First-principles data

B3LYP predicts that Ta$_{2}$O$_{5}$ (No. 12) ([001]–[010] shear strain: +4.5%) has a calculated smallest direct gap of 5.140 eV and a median energy of the optical transitions of 9.664 eV. In experiments on unstrained Ta2O5 (Amm2), the band gap is 4.0 eV (powder, diffuse reflectance).

PET-OMat-S (machine-learned potential) gives MnNi$_{7}$ (No. 229) a formation energy of 0.0 eV per atom.

PET-OMat-S (machine-learned potential) predicts that YbSbO$_{4}$ (No. 141) has a volume of 14 Å³ per atom.

mBEEF predicts that PS$_{2}$ (No. 12) has a calculated smallest direct gap of 1.873 eV.

LDA gives 3R-Nb$_{2}$CS$_{2}$ (uniaxial [11-20] strain of +1.6%) a density of states within about 0.2 eV of the Fermi level of 0.331 states/eV per atom.

PET-OMat-S (machine-learned potential) gives IrPd5Si3 (I-4m2) (remark: without LO-TO splitting) a highest zone-center phonon frequency of 371 cm⁻¹.

HLE16 predicts that stannite Cu2CdSiTe4 (I-42m) has a calculated smallest direct gap of 1.043 eV.

rev-vdW-DF2 predicts that In$_{2}$ZrI$_{6}$ (No. 148) has a volume of 40 Å³ per atom.